CaMgSi (F-43m); MACE-MPA-0+D3(BJ) (machine-learned potential); atomic volume 23.6 Å3/atom; vs experiment: CaMgSi (Pnma): volume = 22.93 Å³/atom (296 K, diffraction)
Ba2Sn (Pnma); MACE-MPA-0 (machine-learned potential); atomic volume 43.4 Å3/atom
Cu3Sn (Pmmn); MACE-MPA-0 (machine-learned potential); atomic volume 14.4 Å3/atom; vs experiment: volume = 14.05 Å³/atom (diffraction)
ordered Sc0.5Ga0.5N (C2/m); PBEsol; atomic volume 10.3 Å3/atom
Sn2SeS3 (R-3m); PET-OMAD-S (machine-learned potential); atomic volume 23.7 Å3/atom
1T-SnSSe; PBE+D3(BJ); atomic volume 23.9 Å3/atom
Na3VO4 (I-42m); PET-OMAD-S+D3(BJ) (machine-learned potential); atomic volume 14.4 Å3/atom
Rb2S3 (Cmc21); PET-OMAD-S (machine-learned potential); atomic volume 29.2 Å3/atom; vs experiment: volume = 30.28 Å³/atom (diffraction)
ordered PbTe0.5Se0.5 (P4/mmm); GFN1-xTB (tight binding); atomic volume 28.2 Å3/atom
ordered Zn0.5Cd0.5Al2O4 (F-43m); LDA; atomic volume 9.7 Å3/atom
Mn3Ir (P63/mmc); PET-OMat-S (machine-learned potential); atomic volume 11.6 Å3/atom
PtAg2H2 (C2/m); PBE; atomic volume 12.1 Å3/atom